Simulation summary

When Lu2C3N6 (R32) is measured, the volume is 15.16 Å³/atom (293 K, diffraction). When Lu2C3N6 [R32] is calculated with HSE12s, the volume per atom is 15.4 Å3/atom.

When a neutral Al-on-P antisite in InAlPAs [P-4m2] (32-atom cell, from the pure elements) is calculated with r2SCAN (remark: doubtful), the energy of formation is 3.42 eV.